SrPd3O4 (Pm-3n) / r2SCAN meta-GGA / volume: 12.5 Å³ per atom; vs measured: volume 12.36 Å³/atom (diffraction)
Mn₂SrAs₂ (P3̄m1, #164) / r2SCAN meta-GGA / volume: 23.2 Å³ per atom
KSi3AsSe5 (P1) / r2SCAN meta-GGA / volume: 26.6 Å³ per atom
NaZn4Sb3 (P63/mmc) / r2SCAN+rVV10 / volume: 24.4 Å³ per atom; vs measured: volume 24.94 Å³/atom (295 K, diffraction)